crystal  symmetry  measured  theory  result
CGe3  P-6m2  -  PET-OMat-S (machine-learned potential)  softest optical mode frequency at q = 0 (negative if unstable) 45.26 cm⁻¹
aluminium nitride  F-43m  AlN (P63mc): volume 10.43 Å³/atom (diffraction)  DFT-PBE  average volume per atom 10.6 Å³/atom